ScSbSeTe₂ (space group R3m) was studied in DFT (LDA) (remark: doubtful), where its electronic density of states near the Fermi level (within about 0.2 eV) equals 0.020 states/eV per atom.
Within DFT (r2SCAN), the tin dioxide (100) surface (space group I4/m) (thickness t = 16.2 Å) (remark: doubtful: it includes the strain energy of another functional's geometry) is found to have an E_surf of 1.0 J/m^2.
Within PET-OMat-S (machine-learned potential), an As-on-Se substitution (AsSe) (next to 3 Mo) in MoNbS₂Se₂ (space group P3m1) (1 out of 8) (remark: doubtful: it includes the strain energy of another functional's geometry) is found to have a substitutional energy of 1.1 eV.
the TaHfO₄ (112̄0) surface (space group R3̄m) (thickness t = 3.5 Å) was studied in SevenNet-l3i5 (machine-learned potential), where its E_surf equals 0.7 J/m^2.
Within DFT (PBEsol), the iron monoboride (001) surface (space group Pnma) (thickness t = 5.9 Å) is found to have an E_surf of 3.3 J/m^2.
Ca4As2Se (space group P-6m2) was studied in DFT (LDA), where its mh* (harmonic average over directions) equals 0.398 m₀.
the tetragonal Ba122 (101) surface (thickness t = 3.7 Å) was studied in DFT (PBEsol) (remark: doubtful), where its electronic density of states near the Fermi level (within about 0.2 eV) equals 0.861 states/eV per atom.
Within LAK, Ta₂ScLaO₈ (space group C222) (remark: doubtful: it includes the strain energy of another functional's geometry) is found to have a ΔE_mix vs. I4̄m2 ScTaO₄ and I4̄m2 LaTaO₄ of 13.51 meV per atom.
Within DFT (LDA), Ga substituting for Zn (site 1 of 2) in MgZn2O3 (space group P3m1) (1 in 8) is found to have a theoretical widest gap in the density of states around EF of 1.119 eV and a theoretical energy gap between occupied and unoccupied states of 0.000 eV. In the lab, MgZn2O3 (alloy, P63mc) shows a band gap of 3.99 eV (film, optical transmission).
A thin film exposing the (100) face of Al₆Co (approximately 9 Å thick, {310} in cubic notation) was studied in DFT (PBE), where its work function φ equals 4.1 eV.
Ti₂CO (space group R3̄m) was studied in DFT (PBEsol), where its electronic density of states near the Fermi level (within about 0.2 eV) equals 0.415 states/eV per atom.
Within DFT (LDA), a thin film exposing the (010) face of titanium disilicide (≈8 Å thick, Si → Ge substitution at the outermost Si sites) is found to have an average nearest-neighbour interatomic distance of 2.492 Å, an out-of-plane distance between the outermost atoms of 7.333 Å and a separation between a replacement atom and the closest atom in the rest of the thin film of 2.512 Å.